Calculated properties

Calculations on cubic WAl₃ (Pm-3m, No. 221) with PBEsol yield a density of states within about 0.2 eV of the Fermi level of 0.763 states/eV per atom and a mean Fermi velocity of 4.137 10⁵ m/s.

Calculations on tetragonal Sr₄SbTe₂Cl (I4/mmm, No. 139) with HSE06 yield a calculated smallest direct gap of 1.783 eV.

Calculations on Pb3S2Se (I4/mmm) (at 2 GPa) with HSE06 yield a volume of 26.6 Å³/atom.

With evGW0@r2SCAN, we obtain for cubic MgZrIrTl (F-43m, No. 216) a calculated band gap of 1.04 eV.

With r2SCAN, we obtain for chalcopyrite CuGaSe₂ a lowest optical phonon at the zone centre (negative if imaginary) of 65.48 cm⁻¹, a mean lattice thermal conductivity at 300 K of 8.587 W/(m K), a lattice thermal conductivity across the c axis at 300 K of 8.229 W/(m K), a lattice thermal conductivity along the c axis at 300 K of 9.303 W/(m K) and a mean lattice thermal conductivity at 300 K with a single isotope of each element of 8.662 W/(m K).

In the lab, unstrained GaSe (R3m) shows a band gap of 2.0 eV. Calculations on γ-GaSe (R3m, No. 160) (+1.5% [11-20]/[1-100] shear strain) with evGW@r2SCAN yield a calculated smallest direct gap of 2.485 eV.

With DSH, we obtain for SrCa2O3 (P-3m1) a calculated band gap of 6.68 eV.

Calculations on rhombohedral NaLuBi₂O₆ (R3, No. 146) with r2SCAN+D3(BJ)-ATM yield a volume of 14.5 Å³/atom.

With optB86b-vdW, we obtain for cubic PdCu₄Sb (F-43m, No. 216) a volume of 14.0 Å³/atom.

With PBEsol, we obtain for tetragonal CaMg₂NBi (P4/mmm, No. 123) a shear modulus (Hill average) of 53.58 GPa, a Young's modulus (Hill average) of 127.9 GPa, an elastic constant C11 of 125.1 GPa, an elastic constant C12 of 61.17 GPa, an elastic constant C13 of 28.56 GPa and an elastic constant C33 of 140.8 GPa.

With HSE06+D3(BJ), we obtain for trigonal MoBr₆ (P-31m, No. 162) a calculated band gap of 0.71 eV.

With r2SCAN, we obtain for Na2LiSbS4 (P-42m) an energy of formation of -0.91 eV/atom.